Computed values

cubic SrTiO3 (Pm-3m, #221), -0.8% (001) biaxial strain by PET-OMat-S (machine-learned potential) -> elastic strain energy 1.764 meV per atom, mean in-plane stress (negative in compression) -2.904 GPa
tetragonal Ba2InNbO6 (P4/mmm, #123), 6 GPa by PBE -> volume per atom 14 Å³ per atom
monoclinic SnGeSb4Te8 (C2/m, #12), -1.6% (100) biaxial strain by PBE -> density of states within about 0.4 eV of the Fermi energy 0.435 states/eV per atom, elastic strain energy 2.997 meV per atom, mean in-plane stress (negative in compression) -0.924 GPa
MoPd2NiGe2 (P-4m2), -1.6% biaxial strain in the (100) plane by PBEsol -> volume per atom 14 Å³ per atom
monoclinic SnGeSSe3 (Pm, #6), +1.6% (001) biaxial strain by r2SCAN+D3(BJ) (remark: doubtful: so small a gap may close between the k-points) -> calculated energy gap 0.0 eV
orthorhombic PdCuSn8 (C222, #21), ε_[100] = +1.2%, uniaxial by PW91 -> density of states within about 0.2 eV of the Fermi energy 0.426 states/eV per atom
AgLiTa2O6 (R3) by MACE-MPA-0 (machine-learned potential) (remark: without LO-TO splitting) -> highest Γ-point phonon frequency 889 cm-1
WPCl, ultrathin sheet by PBEsol -> mean nearest-neighbor separation 2.453 angstrom, distance between the outermost atomic planes 3.351 angstrom, lattice parameter a 3.114 angstrom, mean Cl-site bond distance (CN = 3) 2.470 angstrom
trigonal PbSi11 (P3m1, #156) by SevenNet-l3i5 (machine-learned potential) -> volume per atom 22 Å³ per atom
Sc5AlN6 (C2/m) by SevenNet-0 (machine-learned potential) (remark: without LO-TO splitting) -> highest Γ-point phonon frequency 609 cm-1
cubic ZrZn3 (Pm-3m, #221), constrained to the ZrHg3 lattice by PET-MAD-S 1.6 (machine-learned potential) -> compression modulus 34 GPa
rhombohedral GaAlO3 (R3c, #161) by PBEsol -> calculated energy gap 3.9 eV; vs measured: GaAlO3 (alloy, R-3c): band gap = 6.45 eV (film, XPS energy-loss onset)
Hf3ZrN2 (Cc) by PET-OMat-S (machine-learned potential) -> ΔEf -1.3 eV atom⁻¹
Nb2O5 (Pbam) by PBEsol -> structural energy difference relative to the I4/mmm form -65.33 meV per atom
B2 AuZn (Pm-3m) by PBE (remark: without LO-TO splitting) -> highest Γ-point phonon frequency 131 cm-1
2H-WSe2 (P63/mmc, #194) by PBE0 -> calculated Eg (direct) 2.854 eV; vs measured: smallest direct gap = 1.62 eV (300 K, piezoreflectance)
YSn3 (Fm-3m), at 2 GPa by PBEsol -> softest optical mode frequency at q = 0 (negative if unstable) 82.06 cm-1
VZrGe2 (Cmmm), at 5 GPa by r²SCAN -> volume per atom 16 Å³ per atom
cubic Sc3Mn3B (Fd-3m, #227) by PBE -> lattice parameter a 12.27 angstrom
In5GaP6 (P31m) by PET-OMAD-S (machine-learned potential) -> softest optical mode frequency at q = 0 (negative if unstable) 53.27 cm-1
rhombohedral CdMnTe2 (R3m, #160), ε_[11-20] = -0.75%, uniaxial by PBE (remark: not the ground state) -> largest local spin magnetic moment μ_spin 4.302 μ_B, elastic strain energy 0.221 meV per atom, uniaxial stress (tension positive) -0.268 GPa
MgCu2-type LuAl2 by PET-OMat-S (machine-learned potential) (remark: without LO-TO splitting) -> highest Γ-point phonon frequency 411 cm-1
Ti2NbCo4Al5 (Pm), -2.25% biaxial strain in the (100) plane, other dimensions held by MACE-MPA-0 (machine-learned potential) -> elastic strain energy 15.61 meV per atom, mean in-plane stress (negative in compression) -8.558 GPa
Al5GaN4As2 (P31m) by BLYP -> volume per atom 15 Å³ per atom
GeSi2O6 (C222) by PBE -> calculated energy gap 4.9 eV
orthorhombic Ge2SSe (Pmn21, #31), +2.4% biaxial (010) strain at constant perpendicular cell length by rev-vdW-DF2 (remark: doubtful) -> mh* (harmonic average over directions) 0.439 m0
TaNbW2As8 (Cm) by r²SCAN -> calculated energy gap 0.0 eV
rhombohedral In5PAs2Sb2 (R3m, #160) by revTPSS (remark: doubtful: it includes the strain energy of another functional's geometry) -> ΔEf -0.1 eV atom⁻¹
Ga3Al3N5As (Cm), -1% biaxial strain in the (010) plane by PET-OMat-S (machine-learned potential) -> elastic strain energy 2.361 meV per atom, mean in-plane stress (negative in compression) -2.899 GPa
monoclinic TaVMoO8 (Cm, #8), +2% [001] uniaxial strain, lateral dimensions fixed by PET-OMat-S (machine-learned potential) -> elastic strain energy 1.801 meV per atom, uniaxial stress (tension positive) 1.911 GPa
Fe4O3F5 (Amm2), -2.25% uniaxial strain along [010], other dimensions held by SevenNet-l3i5 (machine-learned potential) -> elastic strain energy 2.768 meV per atom, uniaxial stress (tension positive) -3.261 GPa
AgInTe2 (P3m1) by PBE+D3(BJ) -> total DOS at the Fermi energy 0.154 states/eV per atom, average Fermi velocity 2.297 10⁵ m/s